First-principles data

With HSE06, we obtain for a neutral Cu vacancy (site 2 of 2) in Cu2GeSe3 (P31m) (36-atom cell, from the pure elements) (remark: doubtful: it includes the strain energy of another functional's geometry) a defect formation energy of 0.49 eV.
With HSE06+D3(BJ), we obtain for tetradymite-type Bi2Te2Se a theoretical widest gap near the Fermi level of 0.781 eV and a theoretical gap between filled and empty levels of 0.781 eV. When it is measured, the band gap is 0.3 eV (kawazulite, rhombohedral tetradymite-type, single crystal, 295 K, infrared reflectance with Kramers-Kronig analysis).
With HSE06, we obtain for a neutral Hg interstitial in MgHg3Se2Te2 (Cmm2) (32-atom cell, from the pure elements) (remark: doubtful: it includes the strain energy of another functional's geometry) a defect formation energy of 1.79 eV.
With r²SCAN, we obtain for Ge substituting for As in In3AsSSe2 (Pmn21) (1 in 4) a lattice constant a of 4.075 Å, a lattice constant b of 16.65 Å, a lattice constant c of 6.045 Å, a mean distance from the doped site to its 4 nearest neighbours of 2.590 Å and a change in volume per atom of 0.038 %.
With HSEsol, we obtain for a Cd-for-Ag substitution (12-fold site) in Ag3Cu4 (I4/mmm, tetragonal) (1 in 15) a density of states within about 0.4 eV of the Fermi level of 0.226 states/eV per atom.
With r²SCAN, we obtain for a P-for-As substitution in lautite (CuAsS) (1 in 16) a substitution energy of -0.10 eV.
With HSE06, we obtain for a neutral Mo vacancy (site 1 of 2) in Mo2Ru3Co3 (P-6m2) (24-atom cell) a density of states within about 0.4 eV of the Fermi level of 0.524 states/eV per atom, a spin polarisation near the Fermi level of -11.67 %, a net spin moment of the cell of 16.81 μB and a largest spin moment on one atom of 2.062 μB.
With HSE06, we obtain for a (100) slab of Ag4Al3 (Immm, orthorhombic) (6.1 Å film) (remark: doubtful) a density of states within about 0.2 eV of the Fermi level of 0.330 states/eV per atom.
With r²SCAN, we obtain for RbTl3La2In2O8 (C2/m, monoclinic) (remark: doubtful: the cell and its end members may not have kept one structure) an energy of mixing from Rb2LaInO4 and Tl2LaInO4 in the P2/m structure of 0.113 meV/atom.
With HSE06, we obtain for a (11-20) slab of Sc2ZrO (P63/mmc, hexagonal) (4.7 Å film) (remark: doubtful: it includes the strain energy of another functional's geometry) a surface energy of 1.47 J/m2.
With MS0, we obtain for a La-for-Hf substitution in HfZr2S4Se2 (P3m1, trigonal) (1 in 4) (remark: doubtful) a net spin moment of the cell of 0.334 μB and a largest spin moment on one atom of 0.025 μB.
Calculations on a Ge-for-Sb substitution in La3SbO3 (P-1, triclinic) (1 in 4) with HSE06 (remark: doubtful: it includes the strain energy of another functional's geometry) yield a substitution energy of 1.65 eV.
With HISS, we obtain for Ge substituting for Si in Ca2Pd3Si (R-3m) (25% Ge) a density of states within about 0.4 eV of the Fermi level of 0.209 states/eV per atom.
Calculations on a Ti-for-Zr substitution in ZrS (P4/nmm, tetragonal) (1 in 16) with PBEsol yield a density of states within about 0.4 eV of the Fermi level of 0.607 states/eV per atom.
With r2SCAN-L, we obtain for Rb2TcCl2I4 (C2/m, monoclinic) (remark: doubtful: it includes the strain energy of another functional's geometry) an energy of formation of -1.10 eV/atom.
Calculations on a neutral vacancy on the Br sublattice in Sr4BiTe2Br (I4/mmm, tetragonal) (32-atom cell) with optB88-vdW (remark: doubtful: a missing or small moment may come from starting with too little spin, or none) yield a theoretical widest gap near the Fermi level of 0.455 eV and a theoretical gap between filled and empty levels of 0.000 eV.
With PBEsol, we obtain for C substituting for P in LaCo2SiP (I4mm) (1 in 5) a density of states within about 0.4 eV of the Fermi level of 0.742 states/eV per atom, a spin polarisation near the Fermi level of 14.04 %, a net spin moment of the cell of 4.169 μB and a largest spin moment on one atom of 0.498 μB.
Calculations on a (001) slab of SrMgZn (P4/nmm, tetragonal) (8.0 Å film) with HSE06 (remark: doubtful) yield a density of states within about 0.2 eV of the Fermi level of 0.683 states/eV per atom.
With HISS, we obtain for tavorite-type VPO4F (remark: doubtful) a theoretical widest gap near the Fermi level of 3.987 eV.
Calculations on Ag3PtAu4Al8 (P1) with PET-OMat-S (machine-learned potential) yield an elastic Debye temperature of 222.8 K.
Calculations on a neutral Ru-on-Mg antisite defect in MgRuO4 (Pnc2, orthorhombic) (24-atom cell) with LDA yield a density of states within about 0.4 eV of the Fermi level of 0.644 states/eV per atom.
Calculations on Mo substituting for Sb (site 2 of 2) in hexagonal GeSb4Te7 (P-3m1) (1 in 12) with N12-SX yield a theoretical widest gap near the Fermi level of 0.487 eV, a theoretical gap between filled and empty levels of 0.487 eV, a net spin moment of the cell of 3 μB and a largest spin moment on one atom of 2.270 μB. In experiments on GeSb4Te7 (amorphous), the optical gap is 0.5 eV (film, optical transmission).
With r²SCAN, we obtain for Y4Sc3GaC4O4 (Pm) a volume of 15.1 Å³/atom.
With PBEsol, we obtain for a neutral vacancy on the I sublattice in Cu2HgI4 (P-42m, tetragonal) (28-atom cell, from the pure elements) a defect formation energy of 1.74 eV.